[r2SCAN] FrKAu2Te2 in P-3m1, No. 164: density = 7.272 g/cm³, mean distance to the nearest neighbour = 3.099 Å, lattice constant a = 4.738 Å, lattice constant c = 10.70 Å, mean distance from Au to its 3 nearest neighbours = 2.735 Å
[r2SCAN] Hf2As in I4/mmm, No. 139: density = 12.61 g/cm³, mean distance to the nearest neighbour = 2.746 Å, lattice constant a = 3.898 Å, lattice constant c = 14.97 Å, mean distance from Hf to its 5 nearest neighbours = 2.791 Å
[PBEsol] BaEuZn4Si3Ge in Cm, 2 + 2 superlattice: density = 6.202 g/cm³, mean distance to the nearest neighbour = 2.620 Å, lattice constant a = 10.12 Å, lattice constant b = 6.141 Å, lattice constant c = 12.19 Å, β of the conventional cell = 90.02 °
[r2SCAN] TiNiPt2AlGa in Pmm2, 1 + 1 superlattice: density = 11.58 g/cm³, mean distance to the nearest neighbour = 2.569 Å, lattice constant a = 3.873 Å, lattice constant b = 3.913 Å, lattice constant c = 11.23 Å, mean distance from Al to its 12 nearest neighbours = 2.699 Å
[r2SCAN] Ta2NbW3 in R-3m, No. 166: density = 15.84 g/cm³, mean distance to the nearest neighbour = 2.797 Å, lattice constant a = 5.285 Å, lattice constant c = 13.08 Å, mean distance from W to its 6 nearest neighbours = 2.649 Å
[PBEsol] Cs2RuI6 in Fm-3m, No. 225: density = 5.379 g/cm³, mean distance to the nearest neighbour = 2.964 Å, lattice constant a = 11.17 Å, mean distance from Cs to its 12 nearest neighbours = 3.950 Å
[r2SCAN] Nb2SeS in Pmm2, 2 + 2 superlattice: density = 7.371 g/cm³, mean distance to the nearest neighbour = 2.563 Å, lattice constant a = 3.372 Å, lattice constant b = 3.389 Å, lattice constant c = 11.71 Å, mean distance from S to its 6 nearest neighbours = 2.544 Å
[r2SCAN] Cu5Pt5InPb in Pmm2, No. 25, 2/2 superlattice: density = 14.99 g/cm³, mean distance to the nearest neighbour = 2.601 Å, lattice constant a = 3.985 Å, lattice constant b = 11.72 Å, lattice constant c = 7.664 Å, mean distance from Pt to its 12 nearest neighbours = 2.801 Å
[r2SCAN] kotulskite (palladium monotelluride): density = 8.930 g/cm³, mean distance to the nearest neighbour = 2.810 Å, lattice constant a = 4.184 Å, lattice constant c = 5.741 Å, mean distance from Pd to its 8 nearest neighbours = 2.825 Å; vs experiment: density 9.18 g/cm³ (kotulskite, nickeline type), a = 4.152, c = 5.672 Å (powder XRD)
[r2SCAN] SrCaMgGa7 in P-4m2, No. 115, 2/2 superlattice: density = 5.114 g/cm³, mean distance to the nearest neighbour = 2.712 Å, lattice constant a = 4.344 Å, lattice constant c = 22.02 Å, mean distance from Sr to its 16 nearest neighbours = 3.425 Å, mean distance from Ca to its 16 nearest neighbours = 3.397 Å
[PBEsol] Zn2SnPbPBi2Sb in P1, No. 1, 2/2 superlattice: density = 6.981 g/cm³, mean distance to the nearest neighbour = 2.536 Å, lattice constant a = 6.203 Å, lattice constant b = 6.302 Å, lattice constant c = 12.51 Å, mean distance from Sn to its 4 nearest neighbours = 2.812 Å
[r2SCAN] V3Mo3Si2 in R32, No. 155, 1/1 superlattice: density = 7.576 g/cm³, mean distance to the nearest neighbour = 2.449 Å, lattice constant a = 6.754 Å, lattice constant c = 8.270 Å, mean distance from Mo to its 14 nearest neighbours = 2.778 Å, mean distance from V to its 14 nearest neighbours = 2.772 Å